Ga2O3 in P63mc, hexagonal was studied in r2SCAN, where its average volume per atom equals 10.2 A^3/atom. Measurements on Ga2O3 (C2/m) find a volume of 10.44 Å³/atom (273 K, diffraction).

Within r2SCAN, GeIr2O6 in P-421m, tetragonal is found to have an average volume per atom of 10.2 A^3/atom.

CoFeTb2C2 in P42/mcm, tetragonal was studied in r2SCAN, where its average volume per atom equals 15.7 A^3/atom.

InZnPTe in P3m1, trigonal was studied in r2SCAN+rVV10, where its average volume per atom equals 26.8 A^3/atom.

Within r2SCAN, GaV2Nb in P42/mmc, tetragonal is found to have an average volume per atom of 15.4 A^3/atom.

MnTi2Sc in C2/m, monoclinic was studied in r2SCAN, where its average volume per atom equals 17.4 A^3/atom.

Y2Si5 in C2/m was studied in r2SCAN, where its average volume per atom equals 21.0 A^3/atom.

Nb2Zn2Se5 in P3, trigonal was studied in r2SCAN+rVV10, where its average volume per atom equals 21.5 A^3/atom.

Within r2SCAN, Cr2CoGa in P4/mmm is found to have an average volume per atom of 12.4 A^3/atom.

NiB8 in C2/m was studied in r2SCAN, where its average volume per atom equals 7.6 A^3/atom.

Within r2SCAN+rVV10, Sc2GeSe4 in Fd-3m, cubic is found to have an average volume per atom of 25.5 A^3/atom.

Within r2SCAN+rVV10, MgNb2RuSe6 in P-1 is found to have an average volume per atom of 20.8 A^3/atom.

Within r2SCAN, PdMnGe2 in P21/c, monoclinic is found to have an average volume per atom of 15.7 A^3/atom.

Sc3Se5 in C2/m, monoclinic was studied in r2SCAN+rVV10, where its average volume per atom equals 24.0 A^3/atom.

CrInO2 in R-3m, rhombohedral was studied in r2SCAN+U, where its average volume per atom equals 12.6 A^3/atom.

Within r2SCAN, Y5C in P-6m2, hexagonal is found to have an average volume per atom of 28.2 A^3/atom.